compound & symmetry & system & method & remark & result & measured \\
\hline
trigonal TaGe2 & P3212 & - & GGA-PBEsol & doubtful: the average over energy may be far from the value at the Fermi level itself, and can even change the other way & density of states within about 0.4 eV of the Fermi energy 0.320 states/eV per atom & - \\
Cu & - & point defect Ge_Cu, on 1 of 27 sublattice sites & PET-OMat-S (machine-learned potential) & - & energy of substitution -0.05 eV & - \\
ZnAlAsSe & R3m & (11-20) surface, 8.0 Å film & LAK & - & theoretical direct gap Eg,dir 2.687 eV & - \\
monoclinic Sb2Te2Se3 & C2/m & - & rev-vdW-DF2 & doubtful & cell parameter a 13.19 Å; lattice parameter b 3.985 Å; c-axis length 8.506 Å; angle between the a and c axes of the conventional cell 104.5 °; Se–neighbour distance averaged over the 2 closest atoms 2.757 Å & - \\
orthorhombic Cd5Hg2S6Se & Imm2 & point defect Mn_Cd (site 3 of 5), on 1 of 10 sublattice sites & sX-LDA & - & theoretical largest eigenvalue gap in the neighborhood of the Fermi level 0.947 eV; theoretical energy separation between the highest filled and lowest empty states 0.947 eV; total spin magnetic moment of the cell 5 μB; largest single-site spin moment (m_max) 4.662 μB & - \\
monoclinic CsAgS3(100) slab & C2/c & 11.2 Å thin film & SCAN+rVV10 & - & conduction band minimum below the vacuum level 4.95 eV & - \\
hexagonal CaCu2Ga3 & P6/mmm & - & r²SCAN+D3(BJ) & - & density of states within about 0.4 eV of the Fermi energy 0.242 states/eV per atom & - \\
trigonal PdNi2InSb & P3m1 & neutral point defect V_In, 30-site supercell, all Δμ = 0 relative to the elemental phases & HSE & doubtful: it includes the strain energy of another functional's geometry & formation energy E_f 3.07 eV & - \\
ScZr3Sn2 & P-4m2 & neutral Zr vacancy (8-fold site), 24-atom cell & r²SCAN+SOC & - & density of states within about 0.4 eV of the Fermi energy 0.830 states/eV per atom & - \\
orthorhombic Co4GaAl3 & Pmmm & - & GGA-PBEsol & - & density of states within about 0.4 eV of the Fermi energy 0.526 states/eV per atom & - \\
monoclinic HfZr2S2Te2Se2 & Cm & - & HSE06+D3(BJ) & - & theoretical band gap Eg 0.00 eV & - \\
rhombohedral Ca3Co2O6 & R-3c & - & LDA & - & theoretical largest eigenvalue gap in the neighborhood of the Fermi level 0.756 eV; theoretical energy separation between the highest filled and lowest empty states 0.000 eV & Ca3Co2O6 (R-3c): band gap = 1.35 eV (film, UV-visible absorption) \\
orthorhombic CdSnO3 & - & point defect Bi_Sn, on 1 of 8 sublattice sites & optB88-vdW & - & theoretical largest eigenvalue gap in the neighborhood of the Fermi level 0.988 eV; theoretical energy separation between the highest filled and lowest empty states 0.000 eV & undoped CdSnO3 (Pnma): optical gap = 3.0 eV (at an unstated temperature) \\
tetragonal YRhPtSi2 & I-4m2 & neutral point defect Si_Rh, 25-site supercell, all Δμ = 0 relative to the elemental phases & r²SCAN & - & formation energy E_f 2.32 eV & - \\
CuCoNiO4 & Imma & N substituting for O (next to 1 Co, 1 Cu and 2 Ni), 1 in 16 & r²SCAN & doubtful: the reference from which the result counts may be unsound & energy of substitution 2.70 eV & - \\
tetragonal SrRhZn(100) slab & P4/nmm & 9.0 Å thin film & HSE & - & WF 2.93 eV & - \\
Na2AcYS4 & P2/m & - & r²SCAN+D3(BJ) & - & theoretical largest eigenvalue gap in the neighborhood of the Fermi level 2.829 eV; theoretical energy separation between the highest filled and lowest empty states 2.829 eV & - \\
MgCu2O3 & Pmmn & Bi substituting for Mg, 1 in 8 & GGA-PBEsol & - & density of states within about 0.4 eV of the Fermi energy 0.373 states/eV per atom & - \\
tetragonal Co2Al3 & I4/mmm & - & LDA & - & density of states within about 0.4 eV of the Fermi energy 0.487 states/eV per atom; electron spin polarization in an energy window around EF -0.87 %; largest single-site spin moment (m_max) 0.502 μB & - \\
monoclinic La8PdSn2(001) slab & C2/m & 6.4 Å thin film & AM05 & - & density of states within about 0.2 eV of the Fermi energy 1.168 states/eV per atom & - \\
monoclinic CsC2N5 & C2/c & point defect B_C (2-fold site), on 1 of 8 sublattice sites & HSE & doubtful: it relaxed to a cell whose proportions differ from the given one's by over 8% & theoretical largest eigenvalue gap in the neighborhood of the Fermi level 3.450 eV; theoretical energy separation between the highest filled and lowest empty states 2.374 eV; total spin magnetic moment of the cell 1 μB; largest single-site spin moment (m_max) 0.373 μB & - \\
orthorhombic TaNb2WS8 & Imm2 & neutral point defect V_S (site 3 of 4), 24-site supercell, all Δμ = 0 relative to the elemental phases & rVV10 & - & formation energy E_f 2.48 eV & - \\
Ag2WSe4 & - & point defect Ta_W in a sheet, on 1 of 4 sublattice sites & N12-SX & doubtful & total spin magnetic moment of the cell 0.999 μB & - \\
TaNi4Al5 & P4/mmm & (110) surface, 4.0 Å film & HSE & doubtful & density of states within about 0.2 eV of the Fermi energy 0.390 states/eV per atom & - \\